Simulation summary

| crystal | symmetry | system | method | result | experiment |
|---|---|---|---|---|---|
| hexagonal MoMnP | P-62m | double counting: fixed, kelvin: 600 | PBEsol+DMFT at 600 K with a fixed double counting, paramagnetic | DMFT gap in the paramagnetic phase 0.0 eV; DMFT mass enhancement 1.7; Sommerfeld constant per formula unit calculated within DMFT 22.9 mJ/(mol K²); largest persistent on-site moment along one axis in the paramagnetic DMFT solution 1.1 μB; maximum DMFT instantaneous local moment √⟨m_z²⟩ 2.21 μB | - |
| MgVO2 | R-3m | - | r2SCAN+U | calculated Eg^dir 2.66 eV | - |
| V2O5 | Cc | - | r2SCAN+rVV10 | density 3.37 g/cm3; decomposition energy ΔEd (compound minus competing phases) 8 meV per atom; cohesive energy (E_coh) 5.93 eV per atom | V2O5 (Pmmn): density = 3.357 g/cm³; V2O5 (orthorhombic, Pmmn): cohesive energy = 3802 kJ/mol (atomization energy at 0 K) |
| monoclinic Mg2Ni3O5 | C2/m | - | r2SCAN meta-GGA | incompressibility 195 GPa | - |
| orthorhombic CsTaS3 | P212121 | - | DFT (PBEsol) | ΔEf -1.2 eV per atom | - |
| cubic samarium bismuthide (SmBi) | Fm-3m | - | r2SCAN meta-GGA | volume 33 Å3/atom | volume = 32.19 Å³/atom (diffraction) |
| Ba2LuPaO6 | R-3 | - | r2SCAN meta-GGA | density 7.88 g/cm3; cohesive energy (E_coh) 6.83 eV per atom | - |
| SrCa2ThS4 | P63/mmc | - | HSE06 hybrid DFT | calculated bandgap energy 0.3 eV | - |
| cubic LiSrGaH6 | F-43m | - | r2SCAN meta-GGA | magnetic moment per atom 0.0 μB per atom | - |
| P2OSF4 | P21/m | - | r2SCAN+D4 | ΔEf -2.1 eV per atom | - |
| orthorhombic Na8LiTe | Cmcm | - | DFT (PBE) | volume 34 Å3/atom | - |
| HgZn3S4 | I-42m | - | r2SCAN meta-GGA | density 5.19 g/cm3; decomposition energy ΔEd (compound minus competing phases) 18 meV per atom; cohesive energy (E_coh) 2.85 eV per atom | - |
| tetragonal Ba2NiMn2O5 | I-4m2 | - | r2SCAN meta-GGA | volume 15 Å3/atom | - |
| hexagonal NaBeN | P63/mmc | - | DFT (PBE) | ΔEf -0.5 eV per atom | - |
| orthorhombic lithium metaphosphate (LiPO3) | Pbcn | - | r2SCAN meta-GGA | magnetic moment per atom 0.0 μB per atom | - |
| cubic LiZrPtGa | F-43m | start: r²SCAN | GW (G0W0@r2SCAN) | calculated bandgap energy 1.7 eV | - |
| orthorhombic VRhPd2 | Cmcm | - | r2SCAN meta-GGA | volume 14 Å3/atom | - |
| GdRhC6 | R-3m | - | r2SCAN meta-GGA | volume 12 Å3/atom | - |
| CuNi3O4 | Cmmm | - | r2SCAN meta-GGA | density 6.88 g/cm3; cohesive energy (E_coh) 4.68 eV per atom | - |
| orthorhombic lithium iron arsenide (LiFeAs) | Pnma | transition: Néel | DFT (PBE) | energy of the disordered local moment (DLM) state above the ordered state 73 meV per spin; fraction of the local moment magnitude retained in the spin-disordered state 94 %; pressure difference Δp (magnetically disordered minus ordered) -0.4 GPa | - |
| rhombohedral InAl3Se5 | R32 | - | HSEsol | calculated bandgap energy 1.9 eV | - |
| orthorhombic KVI3 | Fddd | - | r2SCAN+U+rVV10 | magnetic moment per atom 0.6 μB per atom | - |
| monoclinic K2LiVO4 | C2 | - | DFT (PBE) | magnetic moment per atom 0.0 μB per atom | - |
| hexagonal Cs2LaIO6 | P63mc | - | HSE06 hybrid DFT | calculated bandgap energy 4.2 eV | - |